{"compound": "trigonal FeHf5S6", "space_group": "P-31m, #162", "method": "HSE06", "remark": "not the ground state", "energy of formation [eV/atom]": -1.33}
{"compound": "tetragonal SnNiAu", "space_group": "P4/nmm, #129", "method": "HSE06", "remark": "doubtful: it includes the strain energy of another functional's geometry", "energy of formation [eV/atom]": -0.11}
{"compound": "trigonal Al8La3Sr", "space_group": "P3m1, #156", "method": "HSE06", "remark": "doubtful: it includes the strain energy of another functional's geometry", "energy of formation [eV/atom]": -0.47}
{"compound": "rhombohedral Ni3Zn2As", "space_group": "R-3m, #166", "method": "optB88-vdW", "energy of formation [eV/atom]": -0.14}
{"compound": "rhombohedral magnesium bromide", "space_group": "R-3m, #166", "observed": "MgBr2 (P-3m1): formation enthalpy -524.2 kJ/mol (powder, 298 K, solution calorimetry)", "method": "LDA", "energy of formation [eV/atom]": -1.94}
{"compound": "GaAlB2N4", "space_group": "R3m", "method": "PBEsol", "energy of formation [eV/atom]": -0.84}
{"compound": "rhombohedral Ga3In2N4Sb", "space_group": "R3m, #160", "method": "LDA", "remark": "doubtful: it includes the strain energy of another functional's geometry", "energy of formation [eV/atom]": -0.21}
{"compound": "orthorhombic NiIrGeSi", "space_group": "Pmn2_1, #31", "method": "r2SCAN", "energy of formation [eV/atom]": -0.49}